When InGa2AlP4 [Cm] (-1% biaxial strain in the (010) plane) is calculated with PBE, the mean atomic volume is 21.8 Å^3/atom. When Ga2B3P5 [Imm2, orthorhombic] is calculated with PBEsol, the mean atomic volume is 14.5 Å^3/atom. We ran PBE on Cd4Zn4STe7 [Cm] (-1% biaxial strain in the (100) plane) and found that its distance from zinc to the furthest atom in its first coordination sphere is 2.733 Å and its strain perpendicular to the (100) plane is 1.030 %. When LuAlO3 [P63/mmc] (-0.5% biaxial strain in the (10-10) plane) is calculated with PBE, the computed min. direct gap is 3.967 eV. We ran MACE-MPA-0 (machine-learned potential) on Ti2HfO5 [Cm] and found that its mean atomic volume is 12.2 Å^3/atom. We ran PBE+D3(BJ) on wurtzite GaAs [P63mc] and found that its softest optical mode frequency at q = 0 (negative if unstable) is 52.00 cm^-1. When vanadium monoxide (VO) [I4/mmm, tetragonal] (at 4 GPa) is calculated with PBE, the lattice parameter a is 3.001 Å, the unit-cell parameter c is 4.232 Å, the volumetric mass density is 5.833 g/cm3, the mean nearest-neighbor separation is 2.116 Å, the minimum first-shell distance around O is 2.116 Å and the distance from oxygen to the furthest atom in its first coordination sphere is 2.122 Å. When VO (cubic, defect NaCl type, Fm-3m) at ambient pressure is measured, the density is 5.76 g/cm³. When cuprite-type silver oxide is calculated with PBE0, the computed band gap E_g is 1.98 eV. When it is measured, the band gap is 1.2 eV (300 K). When Ru2PtNiGe4 [Pm, monoclinic] (+1.6% biaxial strain in the (001) plane, other dimensions held) is calculated with PBE, the mean nearest-neighbor separation is 2.472 Å, the minimum first-shell distance around Ge is 2.431 Å and the distance from germanium to the furthest atom in its first coordination sphere is 2.955 Å. We ran PBEsol on GaAlP2 [P-4m2] and found that its K_0 is 86 GPa. When Dion–Jacobson layered perovskite CsLaNb2O7 (+1% uniaxial strain along [100]) is calculated with RPBE, the hole effective mass (harmonic mean over directions) is 1.596 m₀. We ran r2SCAN on Pt5Ni3Ge2Si6 [Pm, monoclinic] (+2.4% uniaxial strain along [100]) and found that its density of states within about 0.4 eV of the Fermi energy is 0.250 states/eV per atom, its E_strain is 3.938 meV/atom and its σ (uniaxial, tension positive) is 3.616 GPa. When YPb2TaO6 [Amm2, orthorhombic] (+1.5% uniaxial strain along [010]) is calculated with PBE0, the computed min. direct gap is 4.820 eV. When CsCl-type CoSi [Pm-3m] is calculated with CHGNet 0.3.0 (machine-learned potential) (remark: doubtful: the cell is unstable against strain in DFT), the polycrystalline P-wave velocity is 8.253 km/s, the v_t (polycrystal) is 3.132 km/s and the Debye temperature Θ_D from the average sound velocity is 484.3 K. In the lab, CoSi (P213) shows a Debye temperature of 625 K (single crystal, from elastic constants, from measured low-temperature elastic constants). We ran PBE on ordered Ca0.5Sr0.5SnO3 [P4/mmm, tetragonal] and found that its m_e* is 0.19 m₀. When ordered Ba0.5Sr0.5HfO3 [I-42m, tetragonal] is calculated with PBEsol, the lattice parameter a is 5.788 Å, the unit-cell parameter c is 8.306 Å, the volumetric mass density is 8.090 g/cm3 and the mean nearest-neighbor separation is 2.199 Å.